{"compound": "rock-salt YSb", "space_group": "Fm-3m", "method": "MS2", "orientation-averaged shear modulus G [GPa]": 37.0, "aggregate Young's modulus [GPa]": 92.5, "isotropic Poisson's ratio": 0.250, "elastic stiffness constant C11 [GPa]": 156, "elastic stiffness constant C12 [GPa]": 14.6, "elastic stiffness constant C13 [GPa]": 14.6}
{"compound": "zinc-blende ZnS", "space_group": "#216", "observed": "shear modulus = 32.3 GPa (sphalerite, isotropic polycrystal average), Young's modulus = 75 GPa (zincblende), Poisson's ratio = 0.29 (sphalerite, CVD material), C11 = 98.1 GPa (zinc blende), C12 = 65 GPa (cubic, single crystal)", "method": "vdW-DF-cx", "orientation-averaged shear modulus G [GPa]": 33.3, "aggregate Young's modulus [GPa]": 87.3, "isotropic Poisson's ratio": 0.312, "elastic stiffness constant C11 [GPa]": 104, "elastic stiffness constant C12 [GPa]": 64.1, "elastic stiffness constant C13 [GPa]": 64.1}
{"compound": "CsCl-type CsBr", "space_group": "Pm-3m", "observed": "shear modulus = 8.81 GPa (CsCl structure, 300 K, Hill average of single-crystal constants, ultrasonic pulse), Young's modulus = 22 GPa, Poisson's ratio = 0.266 (CsCl structure, polycrystal, 298 K, Voigt-Reuss-Hill average of single-crystal constants, from single-crystal elastic constants), C11 = 30.77 GPa (CsCl type, single crystal, 286 K, adiabatic), C12 = 8.4 GPa (CsCl type, single crystal, 298 K)", "method": "revPBE+D3", "orientation-averaged shear modulus G [GPa]": 7.56, "aggregate Young's modulus [GPa]": 18.8, "isotropic Poisson's ratio": 0.240, "elastic stiffness constant C11 [GPa]": 26.2, "elastic stiffness constant C12 [GPa]": 4.9, "elastic stiffness constant C13 [GPa]": 4.9}
{"compound": "Ta4AlC3 MAX phase", "observed": "shear modulus = 132 GPa, Young's modulus = 324 GPa (β, 413 MAX phase), Poisson's ratio = 0.23 (β)", "method": "r2SCAN", "orientation-averaged shear modulus G [GPa]": 157, "aggregate Young's modulus [GPa]": 391, "isotropic Poisson's ratio": 0.243, "elastic stiffness constant C12 [GPa]": 143, "elastic stiffness constant C13 [GPa]": 144, "elastic stiffness constant C33 [GPa]": 445}
{"compound": "CeB6", "space_group": "Pm-3m", "observed": "C11 = 473 GPa (CsCl-type), C12 = 19 GPa (CsCl-type)", "method": "rVV10", "orientation-averaged shear modulus G [GPa]": 118, "aggregate Young's modulus [GPa]": 289, "isotropic Poisson's ratio": 0.225, "elastic stiffness constant C11 [GPa]": 481, "elastic stiffness constant C12 [GPa]": 22.4, "elastic stiffness constant C13 [GPa]": 22.4}
{"compound": "L12 Zr3Al", "observed": "Young's modulus = 135 GPa (L1_2)", "method": "optB88-vdW", "orientation-averaged shear modulus G [GPa]": 54.6, "aggregate Young's modulus [GPa]": 139, "isotropic Poisson's ratio": 0.273, "elastic stiffness constant C11 [GPa]": 150, "elastic stiffness constant C12 [GPa]": 78.0, "elastic stiffness constant C13 [GPa]": 78.0}
{"compound": "chalcopyrite CuInTe2", "observed": "Young's modulus = 64 GPa (chalcopyrite, ultrasound), Poisson's ratio = 0.313", "method": "vdW-DF3-opt2", "orientation-averaged shear modulus G [GPa]": 18.8, "aggregate Young's modulus [GPa]": 49.8, "isotropic Poisson's ratio": 0.322, "elastic stiffness constant C11 [GPa]": 61.9, "elastic stiffness constant C12 [GPa]": 39.4, "elastic stiffness constant C13 [GPa]": 38.5}
{"compound": "rock-salt LiI", "observed": "shear modulus = 10.89 GPa (NaCl structure, polycrystal, 298 K, Voigt-Reuss-Hill average of single-crystal constants, from single-crystal elastic constants), Young's modulus = 27.45 GPa (NaCl structure, polycrystal, 298 K, Voigt-Reuss-Hill average of single-crystal constants, from single-crystal elastic constants), Poisson's ratio = 0.264 (single crystal, 300 K), C11 = 29.07 GPa (NaCl type, single crystal, 295 K), C12 = 14 GPa (300 K)", "method": "PBEsol", "orientation-averaged shear modulus G [GPa]": 14.9, "aggregate Young's modulus [GPa]": 36.7, "isotropic Poisson's ratio": 0.229, "elastic stiffness constant C11 [GPa]": 42.3, "elastic stiffness constant C12 [GPa]": 12.7, "elastic stiffness constant C13 [GPa]": 12.7}
{"compound": "rock-salt TiC", "space_group": "#225", "observed": "shear modulus = 193 GPa (298 K), Young's modulus = 451 GPa (NaCl type, 298 K), Poisson's ratio = 0.19 (bulk value), C11 = 500 GPa (NaCl structure), C12 = 113 GPa (cubic, single crystal, 298 K)", "method": "r2SCAN0", "orientation-averaged shear modulus G [GPa]": 217, "aggregate Young's modulus [GPa]": 519, "isotropic Poisson's ratio": 0.195, "elastic stiffness constant C11 [GPa]": 565, "elastic stiffness constant C12 [GPa]": 143, "elastic stiffness constant C13 [GPa]": 143}
{"compound": "B2 CsCl", "observed": "shear modulus = 10 GPa (cubic, 293 K, polycrystal average from single-crystal data), Young's modulus = 25 GPa (cubic, polycrystal, 293 K), Poisson's ratio = 0.265 (CsCl type, 286 K, Hill average from single-crystal constants, ultrasonic pulse), C11 = 36.6 GPa (cubic, single crystal, 298 K), C12 = 9 GPa (CsCl type, 298 K)", "method": "revTPSS", "orientation-averaged shear modulus G [GPa]": 9.67, "aggregate Young's modulus [GPa]": 23.9, "isotropic Poisson's ratio": 0.236, "elastic stiffness constant C11 [GPa]": 33.6, "elastic stiffness constant C12 [GPa]": 5.9, "elastic stiffness constant C13 [GPa]": 5.9}
{"compound": "Fe4O5", "space_group": "#63", "method": "PBE", "orientation-averaged shear modulus G [GPa]": 56.2, "aggregate Young's modulus [GPa]": 152, "isotropic Poisson's ratio": 0.354, "elastic stiffness constant C11 [GPa]": 290, "elastic stiffness constant C12 [GPa]": 131, "elastic stiffness constant C13 [GPa]": 114}
{"compound": "Ti2CS", "space_group": "P63/mmc", "observed": "shear modulus = 125 GPa (211 MAX phase), Young's modulus = 290 GPa (211 MAX phase), Poisson's ratio = 0.16 (ultrasonic pulse-echo sound velocities)", "method": "r2SCANh", "orientation-averaged shear modulus G [GPa]": 144, "aggregate Young's modulus [GPa]": 346, "isotropic Poisson's ratio": 0.205, "elastic stiffness constant C11 [GPa]": 360, "elastic stiffness constant C12 [GPa]": 111, "elastic stiffness constant C13 [GPa]": 106}
{"compound": "perovskite KNiF3", "observed": "shear modulus = 45.6 GPa (cubic perovskite, 298 K, Hill average of measured single-crystal elastic constants, ultrasonic pulse), Poisson's ratio = 0.273 (perovskite, 298 K, Hill average of measured single-crystal constants, ultrasonic pulse)", "method": "optB88-vdW", "orientation-averaged shear modulus G [GPa]": 42.7, "aggregate Young's modulus [GPa]": 109, "isotropic Poisson's ratio": 0.282, "elastic stiffness constant C11 [GPa]": 158, "elastic stiffness constant C12 [GPa]": 46.1, "elastic stiffness constant C13 [GPa]": 46.1}
{"compound": "NaClO3", "space_group": "#198", "observed": "shear modulus = 13.56 GPa (cubic, 298 K, Hill average of single-crystal constants, resonance), Poisson's ratio = 0.271 (cubic, 298 K, Hill average of single-crystal constants, ultrasonic pulse), C11 = 49.2 GPa (cubic, single crystal, 298 K), C12 = 13.9 GPa (single crystal, 299 K)", "method": "r2SCAN", "orientation-averaged shear modulus G [GPa]": 15.7, "aggregate Young's modulus [GPa]": 40.1, "isotropic Poisson's ratio": 0.281, "elastic stiffness constant C11 [GPa]": 58.5, "elastic stiffness constant C12 [GPa]": 16.5, "elastic stiffness constant C13 [GPa]": 16.5}
{"compound": "tetragonal CeVO4", "space_group": "#141", "method": "vdW-DF3-opt2", "orientation-averaged shear modulus G [GPa]": 41.6, "aggregate Young's modulus [GPa]": 112, "isotropic Poisson's ratio": 0.342, "elastic stiffness constant C11 [GPa]": 213, "elastic stiffness constant C12 [GPa]": 34.2, "elastic stiffness constant C13 [GPa]": 75.4}
{"compound": "NdB6", "space_group": "#221", "observed": "C11 = 469 GPa (single crystal, 200 K, ultrasonic), C12 = 73 GPa (single crystal, 200 K, ultrasonic)", "method": "r2SCAN", "orientation-averaged shear modulus G [GPa]": 119, "aggregate Young's modulus [GPa]": 292, "isotropic Poisson's ratio": 0.232, "elastic stiffness constant C11 [GPa]": 485, "elastic stiffness constant C12 [GPa]": 30.0, "elastic stiffness constant C13 [GPa]": 30.0}
{"compound": "chalcopyrite CuGaS2", "space_group": "I-42d", "method": "LAK", "orientation-averaged shear modulus G [GPa]": 41.1, "aggregate Young's modulus [GPa]": 105, "isotropic Poisson's ratio": 0.281, "elastic stiffness constant C11 [GPa]": 116, "elastic stiffness constant C12 [GPa]": 60.3, "elastic stiffness constant C13 [GPa]": 63.8}
{"compound": "C15 ZrFe2", "observed": "shear modulus = 73.9 GPa (polycrystal, sound velocities), Young's modulus = 186 GPa (polycrystal, sound velocities), Poisson's ratio = 0.26 (polycrystal, derived from the sound-velocity E and G of Okada et al.)", "method": "vdW-DF3-opt2", "orientation-averaged shear modulus G [GPa]": 68.1, "aggregate Young's modulus [GPa]": 180, "isotropic Poisson's ratio": 0.320, "elastic stiffness constant C11 [GPa]": 236, "elastic stiffness constant C12 [GPa]": 131, "elastic stiffness constant C13 [GPa]": 131}
{"compound": "rock-salt HfC", "space_group": "Fm-3m", "observed": "shear modulus = 179 GPa (rock salt), Young's modulus = 464 GPa, Poisson's ratio = 0.18 (298 K), C11 = 500 GPa, C12 = 114 GPa (B1 NaCl, 298 K)", "method": "vdW-DF-cx", "orientation-averaged shear modulus G [GPa]": 190, "aggregate Young's modulus [GPa]": 456, "isotropic Poisson's ratio": 0.199, "elastic stiffness constant C11 [GPa]": 549, "elastic stiffness constant C12 [GPa]": 105, "elastic stiffness constant C13 [GPa]": 105}
{"compound": "tetragonal MoSi2", "observed": "shear modulus = 166.5 GPa (tetragonal, sample density 6.041 g/cm3, about 97% dense), Young's modulus = 440 GPa (at room temperature), Poisson's ratio = 0.17 (298 K, approximate value), C11 = 417 GPa, C12 = 104.2 GPa, C13 = 87.5 GPa (C11b, single crystal, 0 K values)", "method": "BEEF-vdW", "orientation-averaged shear modulus G [GPa]": 183, "aggregate Young's modulus [GPa]": 424, "isotropic Poisson's ratio": 0.159, "elastic stiffness constant C11 [GPa]": 395, "elastic stiffness constant C12 [GPa]": 113, "elastic stiffness constant C13 [GPa]": 87.7}
{"compound": "Hf2SnC MAX phase", "space_group": "#194", "observed": "Young's modulus = 237 GPa", "method": "vdW-DF2", "orientation-averaged shear modulus G [GPa]": 72.2, "aggregate Young's modulus [GPa]": 180, "isotropic Poisson's ratio": 0.248, "elastic stiffness constant C11 [GPa]": 210, "elastic stiffness constant C12 [GPa]": 67.7, "elastic stiffness constant C13 [GPa]": 74.5}
{"compound": "hcp Co", "observed": "shear modulus = 75 GPa, Young's modulus = 207 GPa (hcp), Poisson's ratio = 0.3, C11 = 307 GPa (hcp), C12 = 165 GPa (single crystal, 298 K), C13 = 103 GPa (hexagonal, single crystal, 298 K, adiabatic)", "method": "revPBE+D3", "orientation-averaged shear modulus G [GPa]": 121, "aggregate Young's modulus [GPa]": 311, "isotropic Poisson's ratio": 0.281, "elastic stiffness constant C11 [GPa]": 406, "elastic stiffness constant C12 [GPa]": 187, "elastic stiffness constant C13 [GPa]": 119}
{"compound": "BiCuOSe", "space_group": "#129", "observed": "Young's modulus = 76.5 GPa (298 K), Poisson's ratio = 0.25 (298 K)", "method": "PBE", "orientation-averaged shear modulus G [GPa]": 29.4, "aggregate Young's modulus [GPa]": 78.1, "isotropic Poisson's ratio": 0.327, "elastic stiffness constant C11 [GPa]": 136, "elastic stiffness constant C12 [GPa]": 57.5, "elastic stiffness constant C13 [GPa]": 53.4}
{"compound": "ThO2", "space_group": "Fm-3m", "observed": "shear modulus = 97.2 GPa (single crystal, 298 K), Young's modulus = 261 GPa (polycrystal, 298 K, resonance), Poisson's ratio = 0.284 (single crystal, 298 K, Voigt-Reuss-Hill average of ultrasonic single-crystal constants), C11 = 377 GPa (fluorite, single crystal, 300 K, inelastic neutron scattering), C12 = 106 GPa (fluorite, single crystal)", "method": "B3LYP", "orientation-averaged shear modulus G [GPa]": 91.8, "aggregate Young's modulus [GPa]": 237, "isotropic Poisson's ratio": 0.293, "elastic stiffness constant C11 [GPa]": 365, "elastic stiffness constant C12 [GPa]": 105, "elastic stiffness constant C13 [GPa]": 105}